{"compound": "monoclinic Sr₆S₅Se", "space_group": "No. 12", "system": "+2.25% biaxial strain in the (001) plane, other dimensions held", "method": "DSH", "calculated minimum vertical band gap [eV]": 4.755}
{"compound": "orthorhombic Cu₂S₃", "space_group": "No. 43", "system": "on the lattice of Ag2S3", "method": "PBE0-1/3", "calculated minimum vertical band gap [eV]": 3.657}
{"compound": "tetragonal B₂PAs", "space_group": "No. 122", "system": "+0.8% biaxial strain in the (100) plane", "method": "PBE0-1/3", "calculated minimum vertical band gap [eV]": 3.222}
{"compound": "Ba2SrTl2AsP3", "space_group": "Cm", "system": "on the lattice of Ba2SrIn2AsP3", "method": "HSE06 hybrid DFT", "calculated minimum vertical band gap [eV]": 0.475}
{"compound": "BN", "space_group": "F-43m", "system": "+2.4% uniaxial strain along [001], other dimensions held", "experimental value": "BN (hexagonal (h-BN), P63/mmc): smallest direct gap = 6.45 eV (film, doped, 300 K, photocurrent excitation spectroscopy)", "method": "HSE06 hybrid DFT", "calculated minimum vertical band gap [eV]": 10.31}
{"compound": "orthorhombic CsAuZnTe₂", "space_group": "No. 67", "method": "LDA+U", "calculated minimum vertical band gap [eV]": 1.446}
{"compound": "rhombohedral WSSe", "space_group": "No. 160", "system": "at 2 GPa", "experimental value": "WSSe (alloy, P63/mmc): optical gap = 1.77 eV (1 layer, micro-photoluminescence peak)", "method": "rev-vdW-DF2", "calculated minimum vertical band gap [eV]": 1.814}
{"compound": "rhombohedral Ti₂Os₃P₂", "space_group": "No. 160", "method": "HSE06 hybrid DFT", "calculated minimum vertical band gap [eV]": 0.573}
{"compound": "rhombohedral BaMgS₂O₈", "space_group": "No. 148", "system": "+1.2% biaxial strain in the (10-10) plane", "method": "MN12-L", "calculated minimum vertical band gap [eV]": 6.756}
{"compound": "Na6In2As3P", "space_group": "Cm", "method": "AM05", "calculated minimum vertical band gap [eV]": 0.524}
{"compound": "rhombohedral CdTiO₃", "space_group": "No. 161", "experimental value": "CdTiO3 (Pnma): band gap = 2.8 eV (powder, diffuse reflectance)", "method": "SCAN0", "calculated minimum vertical band gap [eV]": 5.171}
{"compound": "tetragonal AlB₄P₄Sb", "space_group": "No. 82", "method": "DD-r2SCANH", "calculated minimum vertical band gap [eV]": 2.448}
{"compound": "CsZnAs", "space_group": "P-6m2", "method": "r2SCANh", "calculated minimum vertical band gap [eV]": 1.300}
{"compound": "trigonal Se", "space_group": "P3121", "system": "-3% biaxial strain in the (10-10) plane, other dimensions held", "experimental value": "unstrained Se (P3221): smallest direct gap = 1.95 eV (at an unstated temperature)", "method": "rev-vdW-DF2", "calculated minimum vertical band gap [eV]": 0.626}
{"compound": "orthorhombic InAlPSb", "space_group": "No. 25", "system": "-3% biaxial strain in the (001) plane, other dimensions held", "method": "r2SCAN0", "calculated minimum vertical band gap [eV]": 1.820}
{"compound": "YScIn2N4", "space_group": "I-4m2", "system": "+1.5% biaxial strain in the (001) plane", "method": "HSE06 hybrid DFT", "calculated minimum vertical band gap [eV]": 2.384}
{"compound": "alpha-SnS", "space_group": "No. 62", "experimental value": "smallest direct gap = 1.28 eV (orthorhombic puckered-layer (Pmcn), 300 K, polarized reflection/transmission)", "method": "GLLB-SC", "calculated minimum vertical band gap [eV]": 1.925}
{"compound": "ZnGaAlS2O2", "space_group": "C2", "system": "+2% biaxial strain in the (001) plane", "method": "B1WC", "calculated minimum vertical band gap [eV]": 2.800, "energy difference ΔE with respect to the unstrained lattice [meV/atom]": 6.670, "mean in-plane stress σ∥ (positive = tensile) [GPa]": 3.389}
{"compound": "orthorhombic Ga₅PAs₃Sb", "space_group": "No. 44", "system": "on the lattice of Al5PAs3Sb", "method": "LAK", "calculated minimum vertical band gap [eV]": 1.043}
{"compound": "tetragonal SrMg₂Bi₂", "space_group": "No. 139", "method": "MN15", "calculated minimum vertical band gap [eV]": 1.195, "median of the energy distribution of optical transitions [eV]": 3.568}
{"compound": "delafossite YCuO₂", "space_group": "No. 166", "system": "+1% biaxial strain in the (11-20) plane", "method": "HSE06 hybrid DFT", "calculated minimum vertical band gap [eV]": 4.050, "energy difference ΔE with respect to the unstrained lattice [meV/atom]": 2.494, "mean in-plane stress σ∥ (positive = tensile) [GPa]": 2.594}
{"compound": "monoclinic BaSr₂CaTe₄", "space_group": "No. 10", "system": "-0.5% biaxial strain in the (100) plane", "method": "HISS", "calculated minimum vertical band gap [eV]": 2.617}
{"compound": "tetragonal SrMgO₂", "space_group": "No. 129", "system": "on the lattice of BaMgO2", "method": "HSE06 hybrid DFT", "calculated minimum vertical band gap [eV]": 4.287}
{"compound": "orthorhombic LuTaN₂O", "space_group": "No. 26", "method": "HISS+SOC", "calculated minimum vertical band gap [eV]": 3.645}
{"compound": "tetragonal Ba₃PtO₄", "space_group": "No. 139", "method": "DFT (PBEsol)", "calculated minimum vertical band gap [eV]": 1.644}
{"compound": "Cs2TlTaSe4", "space_group": "I-42m", "method": "DD-r2SCANH", "calculated minimum vertical band gap [eV]": 4.111}
{"compound": "orthorhombic InGaAl₂P₄", "space_group": "No. 38", "method": "DFT-LDA", "calculated minimum vertical band gap [eV]": 1.290}
{"compound": "tetragonal Cs₅AgO₂Te", "space_group": "No. 123", "method": "HSE06 hybrid DFT", "calculated minimum vertical band gap [eV]": 2.227}
{"compound": "orthorhombic SnGe₃Si₆", "space_group": "No. 44", "system": "-3% biaxial strain in the (100) plane", "method": "HSE06 hybrid DFT", "calculated minimum vertical band gap [eV]": 0.154, "energy difference ΔE with respect to the unstrained lattice [meV/atom]": 24.85, "mean in-plane stress σ∥ (positive = tensile) [GPa]": -6.273}
{"compound": "rhombohedral Al₄GaPAs₄", "space_group": "No. 160", "method": "DFT (PBEsol)", "calculated minimum vertical band gap [eV]": 1.399}
{"compound": "Al6PAs3Sb2", "space_group": "P-4m2", "method": "DFT (PBEsol)", "calculated minimum vertical band gap [eV]": 0.784}
{"compound": "monoclinic Ag₂CdSiSeTe₃", "space_group": "No. 8", "system": "-3.6% biaxial strain in the (100) plane", "method": "HISS", "calculated minimum vertical band gap [eV]": 1.558, "energy difference ΔE with respect to the unstrained lattice [meV/atom]": 19.52, "mean in-plane stress σ∥ (positive = tensile) [GPa]": -2.869}